Computed values

Formula & Space group & System & Theory & Remark & Result & experiment \\
\hline
Ga3AlN4 & I-42m & +1.2% biaxial strain in the (001) plane & r²SCAN & - & unit cell dimension a 4.525 Å; unit-cell parameter c 8.820 Å; density 5.372 g/cm^3; nearest-neighbor distance averaged over all atoms 1.919 Å; shortest N–X distance (X in the first shell) 1.894 Å; maximum first-shell bond length around nitrogen 1.963 Å & - \\
orthorhombic HgCd2Te3 & Pmn2_1 & in the unit cell of PbCd2Te3 & GGA-PBEsol & - & theoretical Eg 0.74 eV & - \\
triclinic K4H4Te3S & P1 & - & GGA-PBEsol & - & atomic volume 26.2 Å³ per atom & - \\
trigonal Zn2Si & P-3m1 & - & r²SCAN & - & bulk resistivity × MFP, basal plane 5.846 10⁻¹⁶ Ω m² & - \\
hexagonal SrSn3O4 & P-62c & - & r²SCAN & - & me* 0.62 m_e & - \\
orthorhombic Rh3AsP & I2_12_12_1 & +0.8% (100) biaxial strain & GGA-PBEsol & - & atomic volume 14.5 Å³ per atom & - \\
tetragonal Hf2PdAg3 & P4mm & - & r²SCAN & - & intrinsic resistivity at 300 K 40.1 uOhm cm & - \\
orthorhombic Mg3MoP4 & Pmn2_1 & [100] axis strained uniaxially by -1% & GGA-PBEsol & - & E_strain 0.239 meV/atom; tension-positive uniaxial stress -0.317 GPa & - \\
tetragonal Au2WS4 & I-42m & in the unit cell of Ag2WS4 & DD-r2SCANH & - & theoretical Eg 1.68 eV & - \\
trigonal Ca2LaS3 & P-3m1 & - & GGA-PBEsol & - & incompressibility 69 GPa & - \\
Nb3Fe & Fm-3m & - & HSE06 & - & theoretical Eg 0.00 eV & - \\
ZrTiSe3S3 & Pm & - & optB88-vdW & - & atomic volume 22.0 Å³ per atom & - \\
orthorhombic TaMo3 & Immm & shear strain of +1.5% between the [010] and [001] directions & MACE-MPA-0 (machine-learned potential) & without LO-TO splitting & highest phonon wavenumber at q = 0 (without LO–TO splitting) 241 cm⁻¹ & - \\
rhombohedral aluminum oxide & R3m & +1.5% (0001) biaxial strain & HSE06 & - & theoretical minimum direct band gap 5.758 eV & unstrained Al2O3 (α (sapphire), R-3c): band gap = 8.8 eV \\
trigonal NbV2RuN4 & P3m1 & - & GGA-PBEsol & - & density 7.865 g/cm^3; nearest-neighbor distance averaged over all atoms 2.092 Å; unit cell dimension a 2.826 Å; unit-cell parameter c 10.74 Å; V-site bond length averaged over the 6 nearest neighbours 2.070 Å & - \\
tetragonal Y3PdAg2 & P4/mmm & - & PET-OMat-S (machine-learned potential) & without LO-TO splitting & highest phonon wavenumber at q = 0 (without LO–TO splitting) 146 cm⁻¹ & - \\
Ga4NAs2Sb & I-42m & at 0.5 GPa & MACE-MPA-0 (machine-learned potential) & without LO-TO splitting & highest phonon wavenumber at q = 0 (without LO–TO splitting) 344 cm⁻¹ & - \\
tetragonal Sc3Ti3Ru2Al4 & I4/mmm & - & r2SCAN+D3(BJ)-ATM & - & formation enthalpy -0.53 eV/atom & - \\
tetragonal ordered AlP0.25As0.5Sb0.25 & I-42m & - & r²SCAN & - & formation enthalpy -0.54 eV/atom & - \\
CuAlS2 & P63/mmc & +2.4% uniaxial strain along [11-20] & r²SCAN & - & min. optical phonon freq. at Γ (imag. as negative) 25.92 cm⁻¹; direction-averaged optical dielectric constant 6.195; orientationally averaged refractive index in the long-wavelength limit 2.489 & unstrained CuAlS2 (chalcopyrite, I-42d): refractive index = 2.4 \\
GaAl6Sb3As4 & C2/m & - & GGA-PBEsol & - & formation enthalpy -0.10 eV/atom & - \\
Rb2PdH2 & I4/mmm & - & r2SCAN+D3(BJ) & - & direction-averaged optical dielectric constant 4.624; orientationally averaged refractive index in the long-wavelength limit 2.150 & - \\
pyroxene-type BiGaO3 & - & [001] axis strained uniaxially by -2.4% & PET-OMAD-S (machine-learned potential) & - & atomic volume 13.7 Å³ per atom & - \\
tetragonal Cu2ZnHfS4 & I-42m & +1.6% (001) biaxial strain & r²SCAN & - & theoretical minimum direct band gap 1.427 eV & - \\
orthorhombic Ir3WO8 & Immm & - & HSE06 & - & theoretical Eg 0.00 eV & - \\
MgIn2S4 & P-42m & on the lattice of MgIn2Se4 & PET-MAD-S 1.6 (machine-learned potential) & without LO-TO splitting & highest phonon wavenumber at q = 0 (without LO–TO splitting) 293 cm⁻¹ & - \\
tetragonal Ta2RuNi & P4/mmm & - & PBEsol+DMFT & - & maximum dynamically screened moment of a d shell in the paramagnetic state 0.068 μ_B; max. instantaneous d moment 1.493 μ_B; quasiparticle mass renormalisation 1.117 & - \\
monoclinic Al2CrN3 & C2/m & - & PET-OMat-S (machine-learned potential) & - & atomic volume 8.6 Å³ per atom & - \\
cinnabar-type cadmium telluride & P3_121 & [1-100] axis strained uniaxially by +1% & DD-RSH-CAM & - & theoretical minimum direct band gap 0.987 eV & unstrained CdTe (F-43m): band gap = 1.56 eV (bulk) \\
CdMgSSe & P-4m2 & - & r2SCAN+D4 & - & directionally averaged hole effective mass (harmonic mean) 0.497 m_e & - \\
trigonal zinc sulphide & P3m1 & shear strain of +5.4% between the [0001] and [1-100] directions & GGA-PBEsol & without LO-TO splitting & highest phonon wavenumber at q = 0 (without LO–TO splitting) 337 cm⁻¹ & unstrained ZnS (F-43m): highest zone-centre phonon = 277 cm⁻¹ (Raman scattering at room temperature) \\
orthorhombic ordered Mg0.875Cd0.125O & Pmmm & - & PBEsol+D3(BJ) & - & theoretical minimum direct band gap 3.440 eV & - \\